DFT results

[r2SCAN+rVV10] SiBr3 (C2/m): average Bader volume of Si = 9.3 Å³, average Bader volume of Br = 40.4 Å³
[r²SCAN] ZrCu2Al5 (I4/mmm): Drude plasma frequency = 5.15 eV, rms band velocity at the Fermi level = 7.91 ×10⁵ m/s, ρ0λ product = 16.2 ×10⁻¹⁶ Ω m², lowest Drude plasma frequency = 3.42 eV, maximum Drude plasma frequency = 5.82 eV, resistivity–mean free path product along the best axis = 13.0 ×10⁻¹⁶ Ω m²
[r2SCAN+rVV10] La₃Te₅ (lanthanum telluride) (P6₃/mcm, No. 193): Bader partial charge averaged over La sites = 1.70 e, Bader partial charge averaged over Te sites = -1.02 e
[HSE06] Ba₃Sn₂P₄ (barium tin phosphide) (C2/c, No. 15): theoretical energy gap = 0.44 eV
[r2SCAN+U] CdFeO₈S₂ (C2/m, No. 12): maximum integrated spin magnetization within an atomic sphere = 3.46 μB
[r2SCAN+U shifted to the HSE06 gap] MnGaAlO₄ (manganese gallium aluminum oxide) (Cmcm, No. 63): direct-transition absorption onset at α = 1 × 10⁴ cm⁻¹ = 3.90 eV, theoretical onset–gap separation (E_onset − E_gap) = 1.08 eV, direct-transition absorption onset at α = 10 × 10⁴ cm⁻¹ = 5.31 eV, direct absorption coefficient at 589 nm = 0.00 per μm, maximum theoretical PV efficiency for a 0.5-micrometer-thick absorber (direct absorption only) = 0.8 %
[r2SCAN + SOC] KAgBeBr₄ (potassium silver beryllium bromide) (P2₁/m, No. 11): valence-band spin splitting = 0.00 meV, coefficient α of the SOC-induced valence-band spin splitting = 0.00 eV Å, conduction-electron spin splitting = 0.00 meV, coefficient α of the linear-in-k spin splitting in the conduction band = 0.00 eV Å
[r²SCAN] Cu2HgGeTeS3 (Cm): 3d orbital population per Cu atom (occupied states) = 9.8, Cu 3d-band center vs. VBM (occupied states) = -2.02 eV, 5d orbital population per Hg atom (occupied states) = 10, Hg 5d-band center vs. VBM (occupied states) = -7.37 eV, 4s orbital population per Ge atom (occupied states) = 1.3, Ge 4s-band center vs. VBM (occupied states) = -10.45 eV
[r²SCAN] Rb₂LaOsO₆ (rubidium lanthanum osmium oxide) (Fm-3m, No. 225): N(EF) with SOC = 0.43 per eV per atom, cohesion energy calculated with SO coupling = 5.08 eV atom⁻¹
[r2SCAN+U] Pb₂V₅O₁₂ (lead vanadium oxide) (P2/c, No. 13): V-site μ_spin magnitude (incl. SOC) = 0.71 μB
[r²SCAN] Y₂Ir₃GaSi₄ (yttrium iridium gallium silicide) (P-4m2, No. 115): Y 4d contribution to N(EF) in states per eV per Y atom = 0.58, Ir 5d contribution to N(EF) in states per eV per Ir atom = 0.45, Ga 4s contribution to N(EF) in states per eV per Ga atom = 0.045, Ga 4p contribution to N(EF) in states per eV per Ga atom = 0.24, Si 3p contribution to N(EF) in states per eV per Si atom = 0.28
[r2SCAN+rVV10] Y-Zr-Bi compound YZrBi (P4/nmm, No. 129): reflectance at 450 nm = 42 %, reflectance at 550 nm = 41 %, reflectance at 633 nm = 39 %, reflectance at 650 nm = 40 %
[r²SCAN] BaFS (C2/m, No. 12): main component Vzz of the EFG tensor at Ba = 5.56 ×10²¹ V/m², Ba quadrupolar asymmetry parameter ηQ = 0.43, magnitude of the Ba quadrupole coupling constant = 31.7 MHz, position of the highest-frequency peak in the barium NQR spectrum = 16.4 MHz, main component Vzz of the EFG tensor at S = 27.6 ×10²¹ V/m², S quadrupolar asymmetry parameter ηQ = 0.09
[r2SCAN+rVV10] Au₂GaTe₃ (gold gallium telluride) (Cc, No. 9): N(EF) with SOC = 0.39 per eV per atom
[r²SCAN] TaFeCoZn (F-43m): NN Fe–Zn separation = 2.57 Å, NN Ta–Co separation = 2.57 Å, NN Ta–Fe separation = 2.57 Å
[r²SCAN] Ca3PdZn3 (C2/m): average Bader volume of Ca = 16.1 Å³, average Bader volume of Pd = 28.3 Å³, average Bader volume of Zn = 29.5 Å³
[HSE06] Br₃Ce₂N (I4₁/a, No. 88): magnitude of the largest Ce magnetic moment within atomic spheres = 0.94 μB
[r²SCAN] Mg-Ag-In compound MgAg₂In₂ (P-3m1, No. 164): interband ε2 at 0.5 eV = 15, interband ε2 at 0.75 eV = 9.9, interband ε2 at 1 eV = 21, interband ε2 at 1.25 eV = 23, interband ε2 at 1.5 eV = 29, interband ε2 at 2 eV = 41
[r²SCAN] Sc-Hf-Ga compound ScHf₃Ga₁₂ (P4mm, No. 99): formation energy per atom = -0.43 eV atom⁻¹
[r2SCAN + SOC] Sr₂GaNbO₆ (strontium gallium niobium oxide) (Fm-3m, No. 225): coefficient α of the linear-in-k spin splitting in the conduction band = 0.00 eV Å
[r²SCAN] Cu5AgAu4 (P4/mmm): reflectance at 450 nm = 53 %, reflectance at 550 nm = 64 %, reflectance at 633 nm = 73 %, reflectance at 650 nm = 76 %
[r2SCAN+rVV10] Ni(IO₃)₂·2H₂O (Pbca, No. 61): main component Vzz of the EFG tensor at Ni = -1.20 ×10²¹ V/m², Ni quadrupolar asymmetry parameter ηQ = 0.47, magnitude of the Ni quadrupole coupling constant = 4.69 MHz, position of the highest-frequency peak in the nickel NQR spectrum = 2.43 MHz, main component Vzz of the EFG tensor at I = -52.7 ×10²¹ V/m², I quadrupolar asymmetry parameter ηQ = 0.05
[r²SCAN] B2 CoTi (Pm-3m, No. 221) (remark: metallic, and in good metals electrons carry most of the heat): bulk/shear modulus ratio = 1.79, longitudinal sound velocity = 6.49 km/s, transverse sound velocity = 3.68 km/s, Debye velocity = 4.09 km/s, Debye temp. = 513 K, minimal lattice thermal conductivity (k_min) = 1.4 W m⁻¹ K⁻¹ [lab value: Debye temperature = 400 K (from elastic constants, quoted from Siethoff)]
[r²SCAN] Ti6Ge2As (P-62m): 3d orbital population per Ti atom (occupied states) = 3.0, Ti 3d-band center vs. EF (occupied states) = -1.57 eV, 4s orbital population per Ge atom (occupied states) = 1.4, Ge 4s-band center vs. EF (occupied states) = -9.17 eV, 4p orbital population per Ge atom (occupied states) = 3.3, Ge 4p-band center vs. EF (occupied states) = -3.03 eV
[r²SCAN] Ag-Ga-Al compound Ag₃GaAl₄ (Pmn2₁, No. 31): ρλ figure of merit along the worst transport axis = 16.0 ×10⁻¹⁶ Ω m²
[r²SCAN] Ba₃Pb₂PaO₉ (barium lead protactinium oxide) (P-3m1, No. 164): density of states at the Fermi level = 0.13 per eV per atom
[r²SCAN] RbKPbF₆ (rubidium potassium lead fluoride) (P-31c, No. 163): formation energy per atom = -2.60 eV atom⁻¹
[r²SCAN] ScAl2Sn (I4/mmm): N(EF) with SOC = 0.32 per eV per atom
[r²SCAN] Sr-Cu-Ga compound SrCu₃Ga₂ (P6/mmm, No. 191): real dielectric function ε1(633 nm) = -11, ε″(633 nm) = 15
[r2SCAN+rVV10] K₂LaNpTe₄ (potassium lanthanum neptunium telluride) (P2/m, No. 10): spontaneous magnetization = 0.15 T
[r2SCAN+rVV10 shifted to the HSE06 gap] CdMnIn₄S₈ (cadmium manganese indium sulfide) (P-4, No. 81): theoretical onset–gap separation (E_onset − E_gap) = 0.04 eV, direct-transition absorption onset at α = 10 × 10⁴ cm⁻¹ = 3.59 eV, direct absorption coefficient at 589 nm = 0.00 per μm, maximum theoretical PV efficiency for a 0.5-micrometer-thick absorber (direct absorption only) = 9.9 %
[r2SCAN + SOC] LaTaO4 (Pbca): valence-band spin splitting = 0.00 meV, coefficient α of the SOC-induced valence-band spin splitting = 0.00 eV Å, conduction-electron spin splitting = 0.00 meV, coefficient α of the linear-in-k spin splitting in the conduction band = 0.00 eV Å